Task: estimate the PET-MAD-S 1.6 (machine-learned potential) result for orthorhombic Cu5AuAg2In6Sn2 [Fmm2, no. 42].
Answer: bulk modulus B0 71 GPa

Q: What does hybrid DFT (HSE06) give for a neutral Mo vacancy in trigonal V5Mo [P-3m1, no. 164] (36-atom supercell)?
A: The N(E) within ~0.4 eV of EF is 1.077 states/eV per atom.

In experiments on YTiO3 (Pnma), the ordered moment is 0.753 μB (for Ti, the component along the 7.6 Å axis, at 2 K, by neutron diffraction, on a powder).
Q: What does LDA+U give for GdFeO3-type YTiO3?
A: The largest single-site spin moment (m_max) is 0.856 μ_B.

Q: What does optB86b-vdW give for Ga-site Ir in SC16 GaAs (1 in every 16 substituted) (remark: doubtful: it includes the strain energy of another functional's geometry)?
A: The ΔE_sub is 1.28 eV.

Task: estimate the DFT (PBEsol) result for the (100) facet of tetragonal Th2NBiO [I-4m2, no. 119] (t_film = 4.1 Å).
Answer: calculated energy band gap 0.29 eV

Task: estimate the DFT (r2SCAN) result for Au-site Pd in cubic Au12Ge [Im-3, no. 204] (1 in every 24 substituted).
Answer: ΔE_sub -0.47 eV

Q: What does r2SCAN+D3(BJ) give for a neutral Ge vacancy in tetragonal SrRhGe2Si [I4mm, no. 107] (25-atom cell, chemical potentials of the pure elements) (remark: doubtful: it includes the strain energy of another functional's geometry)?
A: The formation enthalpy is 1.88 eV.

Task: estimate the DFT (PBEsol) result for trigonal BaRhSbO6 [P312, no. 149].
Answer: bulk modulus B0 93 GPa